According to r2SCAN, cubic Na16W5Mo3O32 (P-43m) has a cell volume per atom of 13.4 Å³/atom.
In experiments on ZrSiSe (P4/nmm), the volume is 18.30 Å³/atom (diffraction). At the LDA level, tetragonal ZrSiSe (P4/nmm) shows a cell volume per atom of 17.6 Å³/atom.
At the PBE level, hexagonal LiBa2Si3 (P6/mmm) shows a cell volume per atom of 27.0 Å³/atom.
According to r2SCAN, tetragonal YRhSi3 (I4mm) (without spin polarization) has a cell volume per atom of 16.9 Å³/atom.
According to r2SCAN, orthorhombic TlVO3 (Pbcm) has a cell volume per atom of 16.7 Å³/atom.
According to r2SCAN, orthorhombic Ac3Au2Si2 (Immm) has a cell volume per atom of 28.2 Å³/atom.
At the r2SCAN level, NaTa2N3 (P-3m1) shows a cell volume per atom of 11.5 Å³/atom.
According to r2SCAN, rhombohedral ScAl3O6 (R3) has a cell volume per atom of 9.2 Å³/atom.
According to r²SCAN+rVV10, cubic BaPtGa (P213) has a cell volume per atom of 26.6 Å³/atom.
At the r2SCAN level, triclinic Li7Al3O8 (P-1) shows a cell volume per atom of 9.4 Å³/atom.
When Li3LaBi2 (P-3m1) is measured, the volume is 24.06 Å³/atom (200 K, diffraction). At the r²SCAN+rVV10 level, trigonal Li3LaBi2 (P-3m1) shows a cell volume per atom of 24.2 Å³/atom.
According to r2SCAN, monoclinic RaPtSi (P21/c) has a cell volume per atom of 27.3 Å³/atom.
According to r2SCAN, orthorhombic HoPdCu4 (Cmmm) has a cell volume per atom of 14.9 Å³/atom.
According to r2SCAN, tetragonal Ti2CuHg (P4mm) has a cell volume per atom of 16.4 Å³/atom.
At the r2SCAN level, tetragonal Ti2Rh (I4/mmm) shows a cell volume per atom of 15.2 Å³/atom.
According to r2SCAN, tetragonal TbRuSi (P4/nmm) has a cell volume per atom of 19.2 Å³/atom.
At the r²SCAN+rVV10 level, CsAuGa2Al4 (P4/mmm) shows a cell volume per atom of 21.2 Å³/atom.
At the r2SCAN level, orthorhombic NbIrSn (Pnma) shows a cell volume per atom of 18.7 Å³/atom.
At the r2SCAN level, monoclinic Ti3Nb3Ni4Si6 (Cm) (without spin polarization) shows a cell volume per atom of 13.7 Å³/atom.
According to PBE, LiBa3N (P63/mmc) has a cell volume per atom of 40.6 Å³/atom.
At the r²SCAN+rVV10 level, rhombohedral Ta2CS2 (R3m) shows a cell volume per atom of 16.5 Å³/atom.
According to r²SCAN+rVV10, orthorhombic Sb2TeS2 (Pnma) has a cell volume per atom of 27.6 Å³/atom.
At the r2SCAN level, Pt2Tl2Ga (P-3m1) shows a cell volume per atom of 21.8 Å³/atom.
At the vdW-DF3-opt2 level, rhombohedral InAsO3 (R-3) shows a cell volume per atom of 15.2 Å³/atom.